Computed values

crystal  space group  system  functional  remark  result  lab value
SrCaTi2O6  P4mm  +3.6% biaxial strain in the (001) plane, other dimensions held  PBEsol  doubtful  electron effective mass 0.67 m₀  -
Li2TaNbO6  R3  -  PBE0  -  calculated smallest direct gap 5.705 eV  -
Cs2PtI6  Fm-3m  -  MACE-MPA-0 (machine-learned potential)  -  volume 46 A^3/atom  volume = 40.73 Å³/atom (diffraction)
BaPbPI  Pmm2  -  GLLB-SC  doubtful  reciprocal of the direction-averaged inverse hole effective mass 1.185 m₀  -
BaFe2HfO6  P4/mmm  -  PBE  -  C13 82.53 GPa; C33 288.1 GPa; C44 75.38 GPa; Poisson's ratio (Voigt–Reuss–Hill average) 0.326  -
rammelsbergite (NiAs2)  -  -  WC  -  electronic DOS in a window of about ±0.2 eV centered on the Fermi energy 0.408 states/eV per atom  -
Cd2HgZn3S6  P3m1  -  HSE06@PBE  -  calculated Eg 1.8 eV  -
GeSi7  R3m  -  PBE  -  calculated smallest direct gap 1.315 eV  -
InS  -  sheet, in the InSe lattice  PBEsol  -  calculated smallest direct gap 1.329 eV  -
ScLuTi2O6  P-3m1  biaxial ε∥ = +0.8%, (10-10) plane  SevenNet-l3i5 (machine-learned potential)  -  E_strained − E_unstrained 1.180 meV atom⁻¹; mean in-plane stress (negative in compression) 1.951 GPa  -
TaMoN2  P-6m2  -  PBEsol  -  volumetric mass density 12.28 g/cm^3; ⟨dNN⟩ 2.192 Å; lattice parameter along the a axis 2.893 Å; cell length c 5.688 Å; Mo-site bond length averaged over the 6 nearest neighbours 2.190 Å  -
HfZr2S3Se3  P3m1  uniaxial [11-20] strain of -1.5%  rev-vdW-DF2  -  volume 23 A^3/atom  -
ReSn2S6  P-3m1  -  rVV10  -  formation energy from the elements -0.4 eV/atom  -
YPdTlO4  I4mm  -  MACE-MPA-0 (machine-learned potential)  -  formation energy from the elements -1.6 eV/atom  -
MoReS2Se2  Cm  -  PBE  -  electronic DOS in a window of about ±0.2 eV centered on the Fermi energy 0.420 states/eV per atom  -
rock salt PbTe  -  biaxial ε∥ = +1%, (001) plane  PBEsol  -  E_strained − E_unstrained 2.577 meV atom⁻¹; mean in-plane stress (negative in compression) 1.214 GPa  -
Ni6CuAl  P4/mmm  +3.6% shear, axes [001] and [110]  PBEsol  -  magnetic moment per atom 0.3 μB per atom  -
Ta2NbSi6  C222  under an applied pressure of 2.5 GPa  WC  -  density of states at the Fermi level 0.348 states/eV per atom  -
HfTi2VO8  Pm  +1.6% uniaxial strain along [100]  PET-OMat-S+D3(BJ) (machine-learned potential)  -  volume 11 A^3/atom  -
PbBi  C2/m  -  PBE  -  minimum pair distance r_min around Pb sites 3.157 Å  -
SnSi3C2Ge2  Cm  biaxial ε∥ = +1%, (001) plane  PET-OMat-S (machine-learned potential)  -  volume 17 A^3/atom  -
Mn5Si3-type Y5Si3  -  -  PBEsol  -  electronic DOS in a window of about ±0.4 eV centered on the Fermi energy 0.677 states/eV per atom  -
CaCu5-type LaCo5  P6/mmm  -  PBE  -  volumetric mass density 8.285 g/cm^3; ⟨dNN⟩ 2.530 Å; lattice parameter along the a axis 5.036 Å; cell length c 3.957 Å; average Co-site bond length (first coordination sphere) 2.476 Å  density = 8.03 g/cm³ (approximate), a = 5.1, c = 3.968 Å (CaCu5 type)
CdI2-type MgI2  -  -  PBE+D3(BJ)  -  volume 33 A^3/atom  volume = 34.18 Å³/atom (150 K, diffraction)